Q: What does DFT-PBEsol give for Sc6Al2BO (Fm-3m, cubic)?
A: The DOS near E_F (about ±0.2 eV) is 0.345 states/eV per atom, the modulus of rigidity (Hill average) is 76.57 GPa, the Young's modulus (Voigt–Reuss–Hill average) is 182.2 GPa, the single-crystal elastic constant C11 is 207.6 GPa, the single-crystal elastic constant C12 is 42.88 GPa and the single-crystal elastic constant C44 is 72.94 GPa.

Task: estimate the DFT-r2SCAN result for ordered Sr0.25Ca0.75Sb2 (Cm, monoclinic).
Answer: volume 30.3 Å^3/atom

Q: What does DFT-r2SCAN give for Zr3Ge (Pm-3m, cubic)?
A: The E_f is -0.40 eV atom⁻¹.

Task: estimate the r²SCAN+SOC result for BaSrPdZn (R3m, rhombohedral).
Answer: DOS near E_F (about ±0.2 eV) 0.662 states/eV per atom

Task: estimate the PET-OMat-S+D3(BJ) (machine-learned potential) result for Mg2AuGaSe4 (I-42m, tetragonal) (pressure: 2 GPa).
Answer: volume 24.3 Å^3/atom

Q: What does DFT-PBEsol give for La2Ru4ZnSi3 (P-4m2)?
A: The K_0 is 154 GPa.

Task: estimate the DFT-PBEsol result for YCuNiB2C (I-4m2, tetragonal).
Answer: K_0 182 GPa

Task: estimate the DFT-r2SCAN result for Pd2InHf (P4/mmm, tetragonal).
Answer: frequency of the lowest Γ-point optical mode (negative values denote imaginary frequencies) 84.37 1/cm

Task: estimate the DFT-PBEsol result for SnGe5 (P3m1, trigonal) (pressure: 1.5 GPa).
Answer: DOS near E_F (about ±0.2 eV) 0.051 states/eV per atom

Q: What does GAM give for L12 VPt3 (under uniaxial strain of +3% in the [001] direction, other dimensions fixed) (remark: without LO-TO splitting)?
A: The ω_max(Γ) is 197 1/cm.

Task: estimate the WC result for Cs2PdS2 (Immm).
Answer: direction-averaged hole mass m_h (harmonic mean) 1.088 m₀

Task: estimate the DFT-PBEsol result for Ge2N2O (I4/mmm) (remark: doubtful: the cell is unstable against strain in DFT).
Answer: single-crystal elastic constant C11 182.0 GPa, single-crystal elastic constant C12 250.6 GPa, single-crystal elastic constant C13 65.14 GPa, single-crystal elastic constant C33 368.3 GPa and single-crystal elastic constant C44 44.30 GPa

Q: What does r²SCAN+D3(BJ)-ATM give for bcc Ba ((001) plane strained biaxially by -1.5%)?
A: The volume is 62.3 Å^3/atom.
Measurements on unstrained Ba (Im-3m) find a volume of 63.44 Å³/atom (300 K, diffraction).

Q: What does HISS give for NbRu3 (P63/mmc, hexagonal)?
A: The volume is 14.1 Å^3/atom.

Task: estimate the r²SCAN+D3(BJ)-ATM result for cubic ReO3 (Pm-3m) (+1.5% uniaxial strain along [111], other dimensions held).
Answer: DOS near E_F (about ±0.2 eV) 0.219 states/eV per atom, average Fermi velocity 8.747 10⁵ m/s, polarization-averaged intraband plasma energy 5.794 eV, ħω_p,ab 5.766 eV, c-axis Drude plasma frequency 5.850 eV and product of resistivity and electron mean free path, averaged over directions 13.12 10⁻¹⁶ Ω m²
Experimentally, ReO3 (Pm-3m) has a plasma energy of 5.5 eV (by Drude analysis of optical data, on a bulk sample). Experimentally, unstrained ReO3 (Pm-3m) has a plasma energy of 5.5 eV.

Task: estimate the DFT-r2SCAN result for ordered Zn0.5Cd0.5S0.25Te0.75 (C2, monoclinic).
Answer: computed electronic band gap 1.34 eV